When In₃NP₂ (P3m1, trigonal) is calculated with PET-MAD-S 1.6 (machine-learned potential), the bulk modulus is 80 GPa.

When a sheet of MnFeP2Te6 is calculated with DFT (PBEsol), the density of states within about 0.2 eV of the Fermi level is 0.336 states/eV per atom and the largest spin moment on one atom is 3.955 μB.

We ran DFT (PBE) on Al₂GaScLu₄O₁₂ (R3, rhombohedral) (under uniaxial strain of +1.2% in the [1-100] direction) (remark: doubtful: it includes the strain energy of another functional's geometry) and found that its energy relative to the unstrained cell is -0.894 meV/atom.

We ran HSE06@PBE on 3R-molybdenum diselenide (under biaxial strain of -3% in the (0001) plane, other dimensions fixed) and found that its computed band gap is 1.15 eV. In the lab, MoSe2 (R3m) shows an optical gap of 1.54 eV (nanostructure, 1 layer, photoluminescence).

When TiSnPb₂S₆ (Amm2, orthorhombic) is calculated with DFT (LDA) (remark: doubtful), the hole mass (harmonic mean over directions) is 1.477 m_e.

When BiWVO6 (C2/m) is calculated with DFT (r2SCAN), the net moment is 0.22 μB per atom.

When NbVO₄ (I4₁md, tetragonal) (non-spin-polarized) is calculated with DFT (PBE), the computed band gap is 0.00 eV.

When AlInN₂ (Cm, monoclinic) is calculated with DFT (PBEsol) (remark: without LO-TO splitting), the top optical phonon is 753 cm⁻¹.